compound, symmetry, case, method, remark, result, experimental value
B27 iron monoboride, -, -, revTPSS, -, isotropic shear modulus 156 GPa; isotropic Young's modulus 402 GPa; isotropic Poisson's ratio 0.285; elastic constant C11 404 GPa; elastic constant C12 277 GPa; elastic constant C13 198 GPa, "Young's modulus 600 GPa (orthorhombic), Poisson's ratio 0.15"
cubic SrF2, Fm-3m, on the r2SCAN structure, HISS, -, theoretical least direct gap 10.25 eV, -
BFeO4Pb, "Pnma, orthorhombic", -, HSE06, -, spin moment of Fe 3.99 μB, -
dicalcium cuprate (Ca2CuO3), "Immm, orthorhombic", -, AM05, -, longitudinal speed of sound 6.92 km/s; transverse speed of sound 3.91 km/s; Debye temperature 549 K, "Debye temperature 521 K (single crystal, calorimetric, heat capacity)"
HoRh2, Fd-3m, -, optB86b-vdW, -, lattice constant a 7.457 Å, a = 7.426 Å (C15 Cu2Mg type)
iron pyroborate (Fe2B2O5), "P-1, triclinic", -, B3LYP, in its own antiferromagnetic order, net moment 0.00 μB per atom, -
In3Yb, "Pm-3m, cubic", -, vdW-DF2, -, energy of formation -0.23 eV per atom, -
GdIn3, "Pm-3m, cubic", -, "PET-OMat (a learned potential that was trained on PBE), at its own relaxed structure and not DFT's", -, energy of formation -0.47 eV per atom, -